Compound	Space group	Case	Theory	Remark	Volume per atom [A^3/atom]	measured
InBN2	No. 187	-	optB86b-vdW	-	14.3	-
lanthanum cobalt tin oxide La3CoSnO8	No. 63	-	PBE+U	-	15.2	-
GeBiSbS4	R3m	-	optB88-vdW	-	23.8	-
potassium lead chloride KPbCl3	No. 221	-	DFT-PBE	-	36.9	-
diantimony tritelluride (Sb2Te3)	No. 166	biaxially strained by +1% in the (0001) plane	optB88-vdW	-	34.7	unstrained Sb2Te3 (R-3m): volume 31.24 Å³/atom (diffraction)
SnSi3Ge4	No. 215	-	GFN1-xTB (tight binding)	-	24.1	-
intermetallic MnCo6Pt	No. 123	[110] axis strained uniaxially by -2%	PET-OMat-S (machine-learned potential)	-	11.2	-
barium ferroniobate (Ba2FeNbO6)	No. 123	biaxially strained by -3% in the (001) plane	PET-OMat-S (machine-learned potential)	not the ground state	13.5	-
cesium palladium arsenide Cs2PdAs2	No. 63	-	PET-OMat-S (machine-learned potential)	-	35.8	-
Mo2V2S7Te	No. 156	-	PBE+D3(BJ)	-	17.6	-
titanium(IV) oxide (TiO2)	No. 152	biaxially strained by -2% in the (0001) plane	PET-OMAD-S+D3(BJ) (machine-learned potential)	-	16.1	unstrained TiO2 (P42/mnm): volume 10.41 Å³/atom (diffraction)
fluorite-type tin(IV) oxide	-	-	DFT (LDA)	-	11.0	SnO2 (P42/mnm): volume 11.97 Å³/atom (diffraction)
intermetallic RuNiCuAl	No. 99	-	WC	-	12.2	-
α-Sr3P2O8	-	-	LAK	-	13.0	volume 12.76 Å³/atom (diffraction)
Ge2BiSbTe5	No. 8	biaxially strained by -2.25% in the (001) plane	PET-MAD-S 1.6 (machine-learned potential)	-	31.6	-
titanium tin oxide Ti3SnO8	No. 12	biaxially strained by +2.4% in the (001) plane	DFT (LDA)	-	10.7	-
Sn2GeO2	No. 119	-	DFT (LDA)	-	19.0	-
TaNbC2	R-3m	-	DFT-PBE	-	11.2	-
manganese nickel carbide Mn6Ni6C	No. 227	-	DFT-PBE	-	11.6	-
Be4TeSe3	P-43m	-	MACE-MPA-0 (machine-learned potential)	-	19.0	-
InGa2SbAs2	No. 156	-	DFT (LDA)	-	25.8	-
bismuth orthophosphate (BiPO4)	No. 63	-	DFT-PBEsol	-	13.3	BiPO4 (P21/m): volume 13.44 Å³/atom (diffraction)
hafnium titanium silicide HfTi3Si4	No. 6	40% unlike-species pairs, Pm ordering	PET-OMat-S (machine-learned potential)	-	15.5	-
magnesium gallium aluminum selenide MgGaAlSe4	No. 82	-	SevenNet-0 (machine-learned potential)	-	26.1	-